Computed values

tetragonal NiPt3 (space group I4/mmm) by PBEsol => volume 14 Å³/atom
rhombohedral TlLaBr4 (space group R-3m) by r2SCAN => volume 36 Å³/atom
orthorhombic CsCuTe4 (space group P212121) by r2SCAN+rVV10 => volume 35 Å³/atom
cubic RbPbF3 (space group P213) by r2SCAN => volume 22 Å³/atom
orthorhombic CoRh (space group Pmmn) by PBEsol => volume 12 Å³/atom
hexagonal TiFe (space group P63/mmc) by r2SCAN => volume 14 Å³/atom [experiment: TiFe (Pm-3m): volume 13.18 Å³/atom (diffraction)]
monoclinic Cu2SiS3 by r2SCANh => volume 17 Å³/atom
hexagonal W2Cr7Os3C8 (space group P-6m2) by r2SCAN => volume 10 Å³/atom
monoclinic Ge(TeO3)2 (space group P21/c) by PBE => volume 16 Å³/atom [experiment: volume 14.81 Å³/atom (293 K, diffraction)]
Na2EuAu2 (space group P-3m1) by PBE => volume 28 Å³/atom
cubic Ti3InO (space group Pm-3m) by PBE => volume 15 Å³/atom
monoclinic AgMoCl6 (space group C2) by r2SCAN+U+rVV10 => volume 26 Å³/atom
FeBe2Al2 (space group C2/m) by r2SCAN => volume 12 Å³/atom
orthorhombic KMo2OF5 (space group I222) by r2SCAN => volume 15 Å³/atom
tetragonal CaEuF4 (space group I41/amd) by r2SCAN => volume 15 Å³/atom
monoclinic Sr3Lu8CdO16 (space group Pm) by HSE06 => volume 14 Å³/atom